Calculated properties

When BaCaAl4O8 (Pm, No. 6) ((100)-plane biaxial strain: -1.5%) is calculated with r²SCAN, the strong-absorption edge at α = 10 × 10⁴ cm⁻¹ is 5.904 eV, the optical reflectivity at a wavelength of 589 nm is 8.427 %, the real part of the complex refractive index at 589 nm is 1.818, the extinction coefficient k at 589 nm is 0.000, the real part of the complex refractive index at 193 nm is 2.132 and the extinction coefficient k at 193 nm is 0.255.
Measurements on GaAgO2 (Pna21) find a volume of 13.59 Å³/atom (293 K, diffraction). When alpha-GaAgO2 is calculated with mBEEF, the volume is 12.2 Å³ per atom.